Simulation summary

At the rigid-ion Morse (force field) level, Ruddlesden-Popper ZrBa$_2$O$_4$ (uniaxially strained by +2% along [001]) shows an average volume per atom of 17.3 Å^3/atom. As measured, unstrained ZrBa2O4 (I4/mmm) has a volume of 17.16 Å³/atom (diffraction).
At the rVV10 level, C5H8N4O4 (Cc) (remark: without LO-TO splitting) shows a highest optical phonon frequency at Γ of 3460 1/cm.
At the MS0 level, cubic In$_2$AgSc (Fm$\bar{3}$m, No. 225) shows an average volume per atom of 20.9 Å^3/atom.
At the MGGAC level, MnP-type MoAs shows a calculated band gap of 0.00 eV.
At the DFT (r2SCAN) level, rhombohedral NiV$_2$ZrSi$_2$ (R$\bar{3}$m, No. 166) shows a theoretical density of 5.145 g/cm3, an average nearest-neighbor distance ⟨d$_{NN}$⟩ of 2.425 Å, a cell length a of 3.769 Å, a length of lattice vector c of 24.24 Å and a mean distance between the zirconium site and the 8 closest atoms of 2.835 Å.
According to DFT (r2SCAN), orthorhombic ordered Sn$_{0.4}$Ge$_{0.6}$Se (Immm, No. 71) has a longest Ge–neighbour distance in the first coordination sphere of 2.899 Å.
At the hybrid DFT (HSE06) level, tetragonal ordered Ga$_{0.2}$Al$_{0.8}$As$_{0.4}$Sb$_{0.6}$ (I$\bar{4}$m2, No. 119) (-1% equibiaxial strain in (001)) shows a calculated band gap of 1.58 eV.
At the vdW-DF-cx level, cubic IrFe$_4$Ti (F$\bar{4}$3m, No. 216) (uniaxially strained by +2.4% along [001]) shows a mean density of states in a window of roughly ±0.2 eV centred on E$_F$ of 1.201 states/eV per atom, a degree of spin polarisation around E$_F$ of -12.14 % and a largest local magnetic moment (spin contribution) of 1.693 μB.
According to rVV10, triclinic C$_{16}$H$_{16}$N$_2$S$_4$ (P$\bar{1}$, No. 2) (remark: doubtful) has a m$_h$* (harmonic average over directions) of 6.768 m_e.
According to rVV10, monoclinic ordered Hf$_{0.5}$Ti$_{0.5}$Te$_2$ (P2/c, No. 13) has an average volume per atom of 29.7 Å^3/atom.
At the hybrid DFT (HSE06) level, NbCo3Al2 (P4/mmm) shows a mean density of states in a window of roughly ±0.2 eV centred on E$_F$ of 0.334 states/eV per atom.
According to WC, orthorhombic LuGeSi (Cmcm, No. 63) has a mean density of states in a window of roughly ±0.2 eV centred on E$_F$ of 0.359 states/eV per atom.
At the DFT (PBEsol) level, SrTa2O6 (C2/m) (+1.5% biaxial strain in the (100) plane) shows an electron effective mass m* of 1.12 m_e.
According to r²SCAN+D3(BJ), trigonal ZnHg$_2$SeTe$_2$ (P3m1, No. 156) has an E$_{form}$ of -0.30 eV/atom.
According to DFT (PBEsol), tetragonal PdIrScB$_2$ (I$\bar{4}$m2, No. 119) has a lowest ω$_{opt}$(Γ) (< 0 if imaginary) of 125.9 1/cm.
According to PBE0, Na5HCl4 (I4/mmm) has a calculated lowest direct band-gap energy E$_{dir}$ of 6.471 eV.
At the rev-vdW-DF2 level, monoclinic C$_{26}$H$_{10}$F$_4$S$_4$ (P2$_1$/c, No. 14) (at 2 gigapascals) (remark: doubtful: the cell isn't fully relaxed) shows an electron effective mass m* of 3.55 m_e.
At the r²SCAN+D3(BJ) level, Sn3Se4Te2 (P3m1) (on the lattice of Mo3Se4Te2) shows a mean density of states in a window of roughly ±0.2 eV centred on E$_F$ of 0.518 states/eV per atom.
At the MACE-MPA-0 (machine-learned potential) level, tetragonal Al$_4$Pt$_2$CoTa (P4/mmm, No. 123) shows a VRH shear modulus G of 59.38 GPa, a Hill Young's modulus E$_H$ of 160.9 GPa, an elastic modulus C$_{11}$ of 248.0 GPa, an elastic modulus C$_{12}$ of 157.6 GPa, an elastic modulus C$_{13}$ of 162.2 GPa and an elastic modulus C$_{33}$ of 208.8 GPa.
According to DFT (r2SCAN), monoclinic Pb$_6$S$_2$SeTe$_3$ (C2/m, No. 12) (+1.5% equibiaxial strain in (001)) has a longest Pb–neighbour distance in the first coordination sphere of 3.274 Å and a perpendicular strain ε$_⊥$ along the (001) normal of -1.581 %.
According to MACE-MPA-0 (machine-learned potential), FePbSi (Ima2) (remark: not the ground state) has an average volume per atom of 17.3 Å^3/atom.
According to HSE06+D3(BJ), trigonal ordered Ta$_{0.5}$Nb$_{0.5}$S$_2$ (P$\bar{3}$m1, No. 164) (-1% equibiaxial strain in (0001)) has a mean density of states in a window of roughly ±0.4 eV centred on E$_F$ of 0.546 states/eV per atom, a strain energy of 3.426 meV atom⁻¹ and an average in-plane stress (tensile positive) of -3.046 GPa.
At the hybrid DFT (HSE06) level, monoclinic Ni$_3$PdTi$_2$HfAs$_4$ (Pm, No. 6) shows an E$_{form}$ of -0.85 eV/atom.
At the hybrid DFT (HSE06) level, tetragonal Cr$_8$WTaHf$_2$ (P$\bar{4}$m2, No. 115) shows a mean density of states in a window of roughly ±0.4 eV centred on E$_F$ of 0.487 states/eV per atom.